DFT results

monoclinic WMoS$_2$Se$_2$ [#6], -1.5% equibiaxial strain in (001) by PBE+D3(BJ) → lattice parameter a 5.477 Å, length of lattice vector b 3.166 Å, c lattice constant 12.59 Å, theoretical density 7.637 g/cm3, nearest-neighbor distance averaged over all atoms 2.435 Å, shortest Mo–neighbor distance in the first coordination shell 2.392 Å
orthorhombic HfMnSi$_2$ [#71] by GGA-PBE → lattice parameter a 5.105 Å, length of lattice vector b 7.853 Å, c lattice constant 17.11 Å
cubic lead titanate [#221], at 12 GPa by GGA-PBE → lattice parameter a 3.889 Å, theoretical density 8.555 g/cm3, nearest-neighbor distance averaged over all atoms 2.106 Å, shortest Ti–neighbor distance in the first coordination shell 1.945 Å, largest Ti–ligand distance in the first coordination shell 1.945 Å, volume change -5.902 % [measured: PbTiO3 (cubic, Pm-3m) at ambient pressure: a = 3.97 Å; PbTiO3 (tetragonal perovskite, P4mm) at ambient pressure: density 7.97 g/cm³]
orthorhombic TaNi$_3$Cu$_3$Ga [#47], uniaxial [100] strain of -0.8% by GGA-PBEsol → lattice parameter a 3.648 Å, length of lattice vector b 3.849 Å, c lattice constant 6.836 Å, theoretical density 10.68 g/cm3, nearest-neighbor distance averaged over all atoms 2.486 Å, shortest Ga–neighbor distance in the first coordination shell 2.478 Å
rhombohedral Li$_4$Ni$_3$WO$_8$ [#166] by PBE+U → lattice parameter a 6.008 Å, c lattice constant 14.52 Å
monoclinic LiCrF$_5$ [#14] by PBE+U → lattice parameter a 7.504 Å, length of lattice vector b 7.654 Å, c lattice constant 7.848 Å, ∠(a, c) of the conventional cell 118.7 °
monoclinic CdMnTe$_2$ [#8], uniaxial [100] strain of -1.5% by GGA-PBEsol → lattice parameter a 7.559 Å, length of lattice vector b 4.530 Å, c lattice constant 7.708 Å, theoretical density 5.608 g/cm3, nearest-neighbor distance averaged over all atoms 2.692 Å, shortest Mn–neighbor distance in the first coordination shell 2.663 Å
monoclinic silica (SiO$_2$) [#9] by GGA-PBEsol → lattice parameter a 5.084 Å, length of lattice vector b 8.733 Å, c lattice constant 8.385 Å, theoretical density 2.144 g/cm3, nearest-neighbor distance averaged over all atoms 1.616 Å, ∠(a, c) of the conventional cell 91.53 ° [measured: a = 18.49, b = 4.991 Å (single crystal, single-crystal X-ray diffraction, on the paper's own axes), density 2.3 g/cm³ (tridymite)]
monoclinic GaB$_4$P$_5$ [#8] by GGA-PBEsol → lattice parameter a 11.00 Å, length of lattice vector b 3.301 Å, c lattice constant 8.165 Å, theoretical density 3.428 g/cm3, nearest-neighbor distance averaged over all atoms 1.997 Å, ∠(a, c) of the conventional cell 118.9 °
trigonal cobalt(II) bromide (CoBr$_2$) [#164] by rev-vdW-DF2 → lattice parameter a 3.681 Å, c lattice constant 6.063 Å, theoretical density 5.106 g/cm3, nearest-neighbor distance averaged over all atoms 2.565 Å [measured: a = 3.7, c = 6.13 Å (CdI2 type (C6)), density 4.909 g/cm³ (hexagonal, 298 K)]
Ga3AlAs4 [Pm] by GGA-PBEsol → lattice parameter a 6.606 Å, length of lattice vector b 4.011 Å, c lattice constant 6.946 Å, theoretical density 4.835 g/cm3, nearest-neighbor distance averaged over all atoms 2.459 Å
monoclinic YScGa$_2$N$_4$ [#8], at 6 GPa by GGA-PBE → lattice parameter a 10.43 Å, length of lattice vector b 3.127 Å, c lattice constant 5.621 Å, theoretical density 6.005 g/cm3, nearest-neighbor distance averaged over all atoms 2.108 Å, shortest N–neighbor distance in the first coordination shell 2.000 Å
CoNi7Al8 [Pmmm], -0.5% biaxial strain in the (001) plane by GGA-PBE → lattice parameter a 2.898 Å, length of lattice vector b 5.702 Å, c lattice constant 11.63 Å, theoretical density 5.924 g/cm3, nearest-neighbor distance averaged over all atoms 2.495 Å, shortest Ni–neighbor distance in the first coordination shell 2.494 Å
hexagonal cesium titanium trichloride (CsTiCl$_3$) [#194], -1.5% equibiaxial strain in (0001) by GGA-PBE → lattice parameter a 7.527 Å, c lattice constant 5.690 Å, theoretical density 3.416 g/cm3, nearest-neighbor distance averaged over all atoms 2.743 Å, shortest Cs–neighbor distance in the first coordination shell 3.638 Å, largest Cs–ligand distance in the first coordination shell 3.765 Å
SnZnSe$_2$, 2D form by r2SCAN meta-GGA → lattice parameter a 3.997 Å, nearest-neighbor distance averaged over all atoms 2.554 Å, thickness t measured between outermost atomic centres 4.891 Å
trigonal CoNi$_2$Fe$_3$ [#156] by GGA-PBEsol → lattice parameter a 3.941 Å, c lattice constant 4.844 Å, theoretical density 8.762 g/cm3, nearest-neighbor distance averaged over all atoms 2.393 Å
SnGe2SiO8 [Pm], -3% uniaxial strain along [010] by GGA-PBEsol → lattice parameter a 4.482 Å, length of lattice vector b 2.835 Å, c lattice constant 9.055 Å, theoretical density 6.062 g/cm3, nearest-neighbor distance averaged over all atoms 1.856 Å, shortest Si–neighbor distance in the first coordination shell 1.788 Å
rhombohedral Ba$_2$PCl [#166], +3% equibiaxial strain in (10$\bar{1}$0) by GGA-PBEsol → lattice parameter a 4.548 Å, c lattice constant 23.00 Å, theoretical density 4.023 g/cm3, nearest-neighbor distance averaged over all atoms 3.187 Å, shortest Cl–neighbor distance in the first coordination shell 3.363 Å, largest Cl–ligand distance in the first coordination shell 3.435 Å [measured: unstrained Ba2PCl (R-3m): a = 4.631, c = 22.71 Å (diffraction); unstrained Ba2PCl (anti-α-NaFeO2 type, R-3m): density 4.01 g/cm³]
HfZrSi2O8 [I-4m2], +1% biaxial strain in the (110) plane by GGA-PBE → lattice parameter a 6.644 Å, c lattice constant 6.078 Å, theoretical density 5.620 g/cm3, nearest-neighbor distance averaged over all atoms 1.727 Å, shortest Hf–neighbor distance in the first coordination shell 2.134 Å, largest Hf–ligand distance in the first coordination shell 2.287 Å
rhombohedral Li$_2$NbBiO$_6$ [#146], -3% equibiaxial strain in (0001) by GGA-PBEsol → lattice parameter a 5.185 Å, c lattice constant 14.48 Å, theoretical density 6.085 g/cm3, nearest-neighbor distance averaged over all atoms 1.990 Å, shortest Nb–neighbor distance in the first coordination shell 1.885 Å, largest Nb–ligand distance in the first coordination shell 2.122 Å
tetragonal ZrNbN$_2$ [#123], +1.2% equibiaxial strain in (001) by GGA-PBE → lattice parameter a 3.225 Å, c lattice constant 4.481 Å, theoretical density 7.557 g/cm3, nearest-neighbor distance averaged over all atoms 2.241 Å, shortest N–neighbor distance in the first coordination shell 2.241 Å, largest N–ligand distance in the first coordination shell 2.281 Å
Ta3Nb2C5 [C2/m] by GGA-PBEsol → lattice parameter a 10.42 Å, length of lattice vector b 3.142 Å, c lattice constant 7.697 Å, theoretical density 11.94 g/cm3, nearest-neighbor distance averaged over all atoms 2.213 Å, ∠(a, c) of the conventional cell 119.5 °
monoclinic NiAuIn$_2$ [#10], +1.5% equibiaxial strain in (100) by GGA-PBEsol → lattice parameter a 5.488 Å, length of lattice vector b 4.546 Å, c lattice constant 9.442 Å, theoretical density 10.26 g/cm3, nearest-neighbor distance averaged over all atoms 2.674 Å, shortest In–neighbor distance in the first coordination shell 2.640 Å
hexagonal La2O3 [P-3m1], +3% biaxial strain in the (0001) plane by GGA-PBE → lattice parameter a 4.056 Å, c lattice constant 5.957 Å, theoretical density 6.376 g/cm3, nearest-neighbor distance averaged over all atoms 2.473 Å, shortest O–neighbor distance in the first coordination shell 2.401 Å, largest O–ligand distance in the first coordination shell 2.764 Å [measured: unstrained La2O3 (P-3m1): a = 3.938, c = 6.136 Å (298 K), density 6.58 g/cm³]